According to r2SCAN, Cu8Co [I4/mmm] has a density of 9.116 g/cc, an average nearest-neighbor distance of 2.524 Å, a cell length a of 7.575 Å, a cell parameter along the c axis of 3.602 Å and a ⟨dNN⟩ (Co site, 12-fold coordination) of 2.533 Å.
According to PBEsol, orthorhombic FeCo3Ni2Zn2N2 [Fmmm] (remark: doubtful: the cell and its end members may not have kept one structure) has an enthalpy of mixing ΔH_mix from the P4/mmm end members Fe2NiZnN and Co2NiZnN of 7.389 meV/atom.
At the r2SCAN level, orthorhombic La2S2Te [Immm] shows a volume of 36 A^3/atom.
At the PBEsol level, rhombohedral Cs3Ag3As2 [R-3m] (at the lattice parameters of Cs3Ag3P2) shows a softest optical mode frequency at q = 0 (negative if unstable) of 45.65 cm⁻¹, an average high-frequency dielectric constant of 7.808 and a directionally averaged long-wavelength refractive index of 2.794.
According to HSE06, tetragonal Ti2NbMg [P4/mmm] has an electronic DOS in a window of about ±0.2 eV centered on the Fermi energy of 0.902 states/eV per atom and an avg. Fermi velocity vF of 3.199 10⁵ m/s.
According to r2SCAN, LaGa2 [P6/mmm] has a volume of 24 A^3/atom. In the lab, it shows a volume of 23.79 Å³/atom (diffraction).
According to r2SCAN, MgPd3Co2 [P-3m1] has an enthalpy of formation of -0.2 eV/atom.
According to mBJ, orthorhombic LiTlCl2 [Cmcm] (ε_biax = +3% in the (010) plane) has a calculated minimum direct band gap of 4.863 eV.
According to HSE06, tetragonal YSc2InN4 [I4/mmm] (+1% uniaxial deformation along [110]) has a calculated Eg of 1.6 eV.
According to MACE-MPA-0 (machine-learned potential), Nb4Mo3Ru [Pmmm] has an enthalpy of formation of -0.2 eV/atom.
According to HSE06, mitrofanovite Pt3Te4 [R-3m] has an electronic DOS in a window of about ±0.2 eV centered on the Fermi energy of 0.344 states/eV per atom.
At the PBEsol level, rhombohedral InScAl3N5 [R3m] (+1.2% uniaxial deformation along [0001]) shows a static relative permittivity of 11.
At the MACE-MPA-0 (machine-learned potential) level, orthorhombic Zr4IrCu [Cmmm] shows a B0 of 143 GPa.
According to PBEsol, CoBi2O6 [P-31m] (+1.6% uniaxial strain along [0001]) (remark: doubtful: the cells may be in different spin or electronic states, so their differences needn't come from the stated change; without LO-TO splitting) has an ω_max(Γ) of 477 cm⁻¹.
According to optB88-vdW, tetragonal Sn2NbTe2 [I4/mmm] has an electronic DOS in a window of about ±0.2 eV centered on the Fermi energy of 0.714 states/eV per atom.
At the MACE-MPA-0 (machine-learned potential) level, hexagonal Mg4IrPdGe2 [P-6m2] shows a B0 of 86 GPa.
According to PBEsol, ScAlIr2 [P4/mmm] has a density of 12.86 g/cc, an average nearest-neighbor distance of 2.676 Å, a mean interatomic distance between scandium and its 8 nearest neighbouring atoms of 2.676 Å and a mean interatomic distance between aluminum and its 8 nearest neighbouring atoms of 2.676 Å.
According to r2SCAN, orthorhombic Cu2SnSiO6 [Pmm2] (applied [100]–[010] shear of +2.25%) (remark: not the ground state; doubtful: it relaxed to a cell whose proportions differ from the given one's by over 8%) has a softest optical mode frequency at q = 0 (negative if unstable) of 29.94 cm⁻¹.
At the HSE06 level, monoclinic MgAg2SnSSe3 [Cm] shows a calculated Eg of 1.2 eV.
At the PET-OMAD-S (machine-learned potential) level, Si2Se3S [Fmm2] shows an enthalpy of formation of 0.1 eV/atom.
At the SevenNet-l3i5 (machine-learned potential) level, trigonal SrCa2As2 [P-3m1] shows a B0 of 37 GPa.
According to HSE06, monoclinic SrH2CaO2BrCl [Cm] (at the lattice parameters of SrH2PbO2BrCl) has a calculated Eg of 5.7 eV.
At the r2SCAN level, trigonal CaMn2As2 [P-3m1] (ε_biax = +3% in the (0001) plane) (remark: not the ground state) shows an electronic DOS in a window of about ±0.2 eV centered on the Fermi energy of 0.211 states/eV per atom, a spin polarisation in the vicinity of the Fermi level of -56.60 %, a maximum site-projected spin moment of 4.513 Bohr magnetons, an elastic strain energy of 15.02 meV/atom and a half-trace of the in-plane stress tensor (compression negative) of 3.492 GPa.
According to LDA, monoclinic Rb2HOBr [P21/m] has an enthalpy of formation of -1.7 eV/atom.